Calculated properties

Crystal  Space group  Case  Method  Remark  Volume [Å³/atom]  observed
A15 IrTi₃  Pm3̄n  ε_[001] = +1%, uniaxial  r2SCAN  -  15.6  unstrained IrTi3 (Pm-3n): volume = 15.71 Å³/atom (diffraction)
GaMn₆Ge  P4/mmm  biaxial ε_∥ = +2%, (100) plane  HSE06  doubtful  16.7  -